Computed values

1. Y₆Pd₂LiAg₃ [I4mm]: r²SCAN a 5.064 Å, lattice constant c 21.65 Å, mass density 6.441 g/cc, average nearest-neighbor distance 3.051 Å
2. OsTlOCl₄ [C2/m]: r2SCAN+rVV10 a 11.85 Å, b 3.682 Å, lattice constant c 7.297 Å, mass density 6.090 g/cc, average nearest-neighbor distance 2.310 Å, ∠(a, c) of the conventional cell 108.9 deg
3. BaNi2Ge2 [Fmmm]: PBEsol a 5.878 Å, b 5.869 Å, lattice constant c 11.27 Å, mass density 6.836 g/cc, average nearest-neighbor distance 2.549 Å, mean bond length at the Ni site for 4-fold coordination 2.331 Å
4. CaAgSeCl [R-3m], +3% biaxial strain in the (0001) plane: HSE06+D3 a 4.401 Å, lattice constant c 35.41 Å, mass density 4.402 g/cc, average nearest-neighbor distance 2.761 Å, min. Se–1NN distance 2.719 Å, first-shell Se bond distance (max.) 3.002 Å
5. vanadium(II) selenide [P6₃/mmc], uniaxial strain ∥ [0001]: +2%: r²SCAN (remark: not the ground state) a 3.768 Å, lattice constant c 6.323 Å, mass density 5.548 g/cc, average nearest-neighbor distance 2.689 Å, min. Se–1NN distance 2.689 Å, first-shell Se bond distance (max.) 2.689 Å [experiment: unstrained VSe (NiAs type, P63/mmc): a = 3.66, c = 5.95 Å (298 K)]
6. ordered Cs₀.₅Rb₀.₅AlS₂ [C2]: r²SCAN a 7.468 Å, b 12.11 Å, lattice constant c 5.766 Å, mass density 2.766 g/cc, average nearest-neighbor distance 2.595 Å, ∠(a, c) of the conventional cell 112.7 deg
7. La3FeBi [R3m], +1% biaxial strain in the (0001) plane: r²SCAN a 7.502 Å, lattice constant c 9.157 Å, mass density 7.607 g/cc, average nearest-neighbor distance 2.728 Å, min. Bi–1NN distance 3.720 Å, first-shell Bi bond distance (max.) 3.766 Å
8. In2NP [P3m1], -1.5% biaxial strain in the (0001) plane: r²SCAN a 3.794 Å, lattice constant c 12.78 Å, mass density 5.724 g/cc, average nearest-neighbor distance 2.286 Å, min. N–1NN distance 2.159 Å, first-shell N bond distance (max.) 2.266 Å
9. Ba₂NaIn [Immm]: PBEsol a 6.074 Å, b 6.070 Å, lattice constant c 8.548 Å, mass density 4.347 g/cc, average nearest-neighbor distance 3.712 Å, mean bond length at the Na site for 8-fold coordination 3.713 Å
10. TiNbCu₂Si₄ [P4mm]: r²SCAN a 3.564 Å, lattice constant c 8.677 Å, mass density 5.728 g/cc, average nearest-neighbor distance 2.485 Å
11. Ba3Ti2O7 [Fmm2], -0.75% uniaxial strain along [010]: r²SCAN a 5.711 Å, b 21.08 Å, lattice constant c 5.731 Å, mass density 5.967 g/cc, average nearest-neighbor distance 2.119 Å, min. Ba–1NN distance 2.733 Å
12. CdSnS₂ [C2/m], +1.2% (001) biaxial strain: r²SCAN a 13.34 Å, b 4.040 Å, lattice constant c 6.849 Å, mass density 5.390 g/cc, average nearest-neighbor distance 2.768 Å, min. Sn–1NN distance 2.800 Å
13. TlNbOBr₄ [C2], external pressure of 3 GPa: r2SCAN+rVV10 a 12.37 Å, b 3.906 Å, lattice constant c 7.446 Å, mass density 6.146 g/cc, average nearest-neighbor distance 2.421 Å, min. Nb–1NN distance 1.781 Å [experiment: TlNbOBr4 (C2): a = 13.049, b = 4.027, c = 7.706 Å (crystal structure determination, on the paper's own axes)]
14. Rb₃SbSe₄ [I4̄3m]: HSE06 a 8.421 Å, mass density 3.859 g/cc, average nearest-neighbor distance 2.847 Å
15. Ag2ZnSiO4 [Pc], +1% uniaxial strain along [001]: HSE06 a 5.472 Å, b 5.516 Å, lattice constant c 8.901 Å, mass density 5.861 g/cc, average nearest-neighbor distance 1.857 Å, min. O–1NN distance 1.633 Å [experiment: Ag2ZnSiO4 (Pc): a = 5.42 Å (powder X-ray diffraction, on the paper's own axes)]
16. NbSnS2Se2 [P-3m1]: rVV10 a 3.648 Å, lattice constant c 12.02 Å, mass density 5.198 g/cc, average nearest-neighbor distance 2.631 Å
17. LaCoGe₃ [I4mm]: r²SCAN a 4.343 Å, lattice constant c 9.840 Å, mass density 7.437 g/cc, average nearest-neighbor distance 2.489 Å [experiment: a = 4.35, c = 9.868 Å (diffraction)]
18. CrB-type ScSi [Cmcm]: r²SCAN a 3.995 Å, b 9.893 Å, lattice constant c 3.660 Å, mass density 3.354 g/cc, average nearest-neighbor distance 2.599 Å, min. Sc–1NN distance 2.770 Å [experiment: a = 3.988, b = 9.882, c = 3.659 Å (powder, experimental cell quoted from ICSD 42946, on the paper's own axes), density 3.36 g/cm³ (CrB type)]
19. ordered In₀.₅Ga₀.₅P₀.₅Sb₀.₅ [P3m1]: r²SCAN a 4.225 Å, lattice constant c 7.091 Å, mass density 5.110 g/cc, average nearest-neighbor distance 2.565 Å, min. In–1NN distance 2.552 Å, first-shell In bond distance (max.) 2.730 Å
20. Ga₃Al₃P₂As₄ [P3m1]: r²SCAN a 3.951 Å, lattice constant c 19.53 Å, mass density 4.100 g/cc, average nearest-neighbor distance 2.411 Å
21. SrCo₂GeP [I4mm]: r²SCAN a 3.773 Å, lattice constant c 12.03 Å, mass density 5.993 g/cc, average nearest-neighbor distance 2.404 Å
22. cubic boron monoarsenide [F4̄3m]: r²SCAN a 4.787 Å, mass density 5.192 g/cc, average nearest-neighbor distance 2.073 Å, min. As–1NN distance 2.073 Å, first-shell As bond distance (max.) 2.073 Å [experiment: a = 4.78 Å (zincblende, 298 K), density 5.22 g/cm³]
23. ordered Sn₀.₂Ge₀.₁Si₀.₇ [R3m]: PBEsol a 4.008 Å, lattice constant c 49.31 Å, mass density 3.679 g/cc, average nearest-neighbor distance 2.407 Å
24. Rh₃Ir [Pm3̄m]: r²SCAN a 3.810 Å, mass density 15.04 g/cc, average nearest-neighbor distance 2.694 Å, min. Ir–1NN distance 2.694 Å, first-shell Ir bond distance (max.) 2.694 Å
25. titania-II [Pbcn], -0.5% (001) biaxial strain: r²SCAN a 4.523 Å, b 5.486 Å, lattice constant c 4.914 Å, mass density 4.350 g/cc, average nearest-neighbor distance 1.868 Å, min. Ti–1NN distance 1.868 Å [experiment: TiO2 (Pbcn): a = 4.531, b = 5.501, c = 4.906 Å (powder, on the paper's own axes); unstrained TiO2 (TiO2 II (α-PbO2 type), Pbcn): density 4.329 g/cm³]
26. MgLaAg2 [Fm-3m]: r²SCAN a 7.230 Å, mass density 6.659 g/cc, average nearest-neighbor distance 3.131 Å
27. RbKAlF₅ [Pmmm]: r²SCAN a 3.719 Å, b 5.878 Å, lattice constant c 6.225 Å, mass density 3.008 g/cc, average nearest-neighbor distance 2.065 Å, min. Al–1NN distance 1.788 Å
28. Sr₄NiPtCu₂P₄ [Imm2], -2% (001) biaxial strain: r²SCAN a 3.954 Å, b 17.33 Å, lattice constant c 7.080 Å, mass density 5.855 g/cc, average nearest-neighbor distance 2.575 Å, min. P–1NN distance 2.225 Å
29. hafnium orthosilicate [I4₁/amd], uniaxial strain ∥ [110]: -2%: r²SCAN a 6.557 Å, lattice constant c 5.987 Å, mass density 6.987 g/cc, average nearest-neighbor distance 1.703 Å, min. O–1NN distance 1.622 Å, first-shell O bond distance (max.) 1.622 Å [experiment: unstrained HfSiO4 (hafnon (zircon type), I41/amd): density 6.97 g/cm³; unstrained HfSiO4 (zircon type (hafnon), I41/amd): a = 6.573 Å (synthetic)]
30. AcKSe₂ [R3̄m], -1% (0001) biaxial strain: r²SCAN a 4.530 Å, lattice constant c 23.15 Å, mass density 5.135 g/cc, average nearest-neighbor distance 3.189 Å, min. K–1NN distance 3.387 Å, first-shell K bond distance (max.) 3.387 Å
31. Nb5VMo2 [C2]: r²SCAN a 5.540 Å, b 9.209 Å, lattice constant c 5.593 Å, mass density 8.738 g/cc, average nearest-neighbor distance 2.730 Å, ∠(a, c) of the conventional cell 109.6 deg
32. SrCdAsI [R3̄m], -2% (0001) biaxial strain: r2SCAN+D3(BJ) a 4.418 Å, lattice constant c 44.60 Å, mass density 5.311 g/cc, average nearest-neighbor distance 2.946 Å, min. Cd–1NN distance 2.700 Å, first-shell Cd bond distance (max.) 2.828 Å